Q: What does SevenNet-0 (machine-learned potential) give for Cs3MgBr5 (space group No. 140) (remark: without LO-TO splitting)?
A: The highest Γ-point phonon frequency is 291 cm⁻¹.

Q: What does PET-OMat-S (machine-learned potential) give for w-BN (-2.25% biaxial strain in the (0001) plane, other dimensions held) (remark: without LO-TO splitting)?
A: The highest Γ-point phonon frequency is 1151 cm⁻¹.
In the lab, unstrained BN (hexagonal, AA' stacking, P63/mmc) shows a highest zone-centre phonon of 1366 cm⁻¹ (Raman spectroscopy).

Task: estimate the GGA-PBEsol result for SrCaCd4P4 (space group C2/m) (remark: without LO-TO splitting).
Answer: highest Γ-point phonon frequency 293 cm⁻¹

Task: estimate the SevenNet-l3i5 (machine-learned potential) result for Cd2TiMnO6 (space group No. 123) (remark: without LO-TO splitting).
Answer: highest Γ-point phonon frequency 668 cm⁻¹

Q: What does PET-OMat-S (machine-learned potential) give for Sn3Ge2Si (space group Imm2) (remark: without LO-TO splitting)?
A: The highest Γ-point phonon frequency is 353 cm⁻¹.

Task: estimate the PET-OMat-S (machine-learned potential) result for Pt2Ni2GeSi3 (space group P4mm) (remark: without LO-TO splitting).
Answer: highest Γ-point phonon frequency 425 cm⁻¹

Q: What does GFN1-xTB (tight binding) give for diamond (C) (-2% biaxial strain in the (001) plane) (remark: without LO-TO splitting)?
A: The highest Γ-point phonon frequency is 1361 cm⁻¹.
When unstrained C (diamond, Fd-3m) is measured, the highest zone-centre phonon is 1332.3 cm⁻¹ (triply degenerate, only first-order mode, Raman).

Q: What does PET-OMat-S+D3(BJ) (machine-learned potential) give for ordered In0.5Ga0.5P (space group No. 156) (+3% biaxial strain in the (0001) plane) (remark: without LO-TO splitting)?
A: The highest Γ-point phonon frequency is 353 cm⁻¹.
Experimentally, unstrained In0.5Ga0.5P (alloy, F-43m) has a highest zone-centre phonon of 372 cm⁻¹ (infrared transmission).

Q: What does EAM (force field) give for PtCuAl4 (space group No. 123) (remark: without LO-TO splitting)?
A: The highest Γ-point phonon frequency is 331 cm⁻¹.

Task: estimate the GGA-PBE result for ZnO (remark: without LO-TO splitting).
Answer: highest Γ-point phonon frequency 509 cm⁻¹
Experiment gives ZnO (P63mc) a highest zone-centre phonon of 551.7 cm⁻¹ (single crystal, 10 K, inelastic neutron scattering).

Q: What does DFT-LDA give for Mg2HgS2Se (space group No. 8) (remark: without LO-TO splitting)?
A: The highest Γ-point phonon frequency is 360 cm⁻¹.

Task: estimate the GGA-PBEsol result for perovskite Ti3AlC (remark: without LO-TO splitting).
Answer: highest Γ-point phonon frequency 712 cm⁻¹